With DD-r2SCANH, we obtain for chalcopyrite magnesium germanium diphosphide a calculated largest spacing between adjacent energy levels near the Fermi level of 2.286 eV and a calculated HOMO-LUMO gap of 2.286 eV. In the lab, MgGeP2 (sphalerite, F-43m) shows a band gap of 2.0 eV. With HSE06, we obtain for a neutral Hg-on-Cd antisite defect (HgCd) (site 3 of 5) in ordered Cd0.625Hg0.25Zn0.125S in P1, No. 1 (32-atom host supercell) a calculated largest spacing between adjacent energy levels near the Fermi level of 1.638 eV and a calculated HOMO-LUMO gap of 1.638 eV. Calculations on an Y atom occupying a Sr lattice site (YSr) in SrCaZnP2 in Cmc21, No. 36 (sublattice concentration 1/6) with PBEsol yield a calculated largest spacing between adjacent energy levels near the Fermi level of 0.647 eV and a calculated HOMO-LUMO gap of 0.000 eV. With r2SCAN, we obtain for a neutral Ga-on-Al antisite (next to 1 As and 3 P) in GaAl3P3As in Amm2 (32-atom cell) a calculated largest spacing between adjacent energy levels near the Fermi level of 1.595 eV and a calculated HOMO-LUMO gap of 1.595 eV. With B1WC, we obtain for Cu substituting for Ge (5-fold site) in CaGe2O5 in Pbam (1 in 8) a calculated largest spacing between adjacent energy levels near the Fermi level of 1.703 eV, a calculated HOMO-LUMO gap of 1.703 eV, a net spin magnetic moment per cell of 1 μ_B and a largest single-site spin moment (m_max) of 0.645 μ_B. With DD-r2SCANH, we obtain for a N atom occupying an O lattice site (NO) (site 1 of 2) in La3YO6 in R-3, No. 148 (sublattice concentration 1/24) a calculated largest spacing between adjacent energy levels near the Fermi level of 3.676 eV, a calculated HOMO-LUMO gap of 3.676 eV, a net spin magnetic moment per cell of 1 μ_B and a largest single-site spin moment (m_max) of 0.792 μ_B. Calculations on a Se atom occupying a Te lattice site (SeTe) (site 4 of 4) in ordered Hg0.25Zn0.75Te in P1, No. 1 (sublattice concentration 1/16) with HSE06 yield a calculated largest spacing between adjacent energy levels near the Fermi level of 1.369 eV and a calculated HOMO-LUMO gap of 1.369 eV. Calculations on a Cd atom occupying an In lattice site (CdIn) in ordered In0.25Al0.75P0.25As0.75 in R3m, No. 160 (sublattice concentration 1/4) with optB88-vdW yield a calculated largest spacing between adjacent energy levels near the Fermi level of 1.378 eV and a calculated HOMO-LUMO gap of 0.000 eV. Calculations on Y3CuSiS7 in P63, No. 173 with DD-r2SCANH yield a calculated largest spacing between adjacent energy levels near the Fermi level of 2.988 eV and a calculated HOMO-LUMO gap of 2.988 eV. With DD-RSH-CAM+SOC, we obtain for B substituting for Al in In3Ga3Al2P8 in P222 (1 in 4) a calculated largest spacing between adjacent energy levels near the Fermi level of 2.046 eV and a calculated HOMO-LUMO gap of 2.046 eV. With HSE06, we obtain for zircon-type lutetium vanadate in I41/amd, No. 141 a calculated largest spacing between adjacent energy levels near the Fermi level of 4.479 eV and a calculated HOMO-LUMO gap of 4.479 eV. When it is measured, the band gap is 3.8 eV (single crystal). Calculations on O substituting for N (site 1 of 2) in Ba2CN2BrI in Cm (1 in 8) with r2SCAN (remark: doubtful: the moment doesn't fit the electron count, so bands are partly filled on this k-mesh) yield a calculated largest spacing between adjacent energy levels near the Fermi level of 3.812 eV and a calculated HOMO-LUMO gap of 0.000 eV. Calculations on a Fe atom occupying a Te lattice site (FeTe) (site 5 of 5) in In7Te10 in R32, No. 155 (sublattice concentration 1/20) with M08-SO yield a calculated largest spacing between adjacent energy levels near the Fermi level of 2.451 eV, a calculated HOMO-LUMO gap of 2.451 eV, a net spin magnetic moment per cell of 2 μ_B and a largest single-site spin moment (m_max) of 3.515 μ_B. Calculations on FrNa2Cu3P2 in R-3m, No. 166 with HSE06 yield a calculated largest spacing between adjacent energy levels near the Fermi level of 1.196 eV and a calculated HOMO-LUMO gap of 1.196 eV. Calculations on potassium monoferrite in I-42d, No. 122 with HSE06 yield a calculated largest spacing between adjacent energy levels near the Fermi level of 4.623 eV, a calculated HOMO-LUMO gap of 4.623 eV and a largest single-site spin moment (m_max) of 3.870 μ_B. When KFeO2 (Pbca) is measured, the ordered moment is 3.91 μB (for Fe). With HSE06, we obtain for an Ag atom occupying a Pb lattice site (AgPb) in pyrite-type plumbic oxide (sublattice concentration 1/8) (remark: doubtful: the moment doesn't fit the electron count, so bands are partly filled on this k-mesh) a calculated largest spacing between adjacent energy levels near the Fermi level of 0.393 eV, a calculated HOMO-LUMO gap of 0.000 eV, a net spin magnetic moment per cell of 0.750 μ_B and a largest single-site spin moment (m_max) of 0.331 μ_B. Measurements on undoped PbO2 (β, P42/mnm) find an optical gap of 1.7 eV.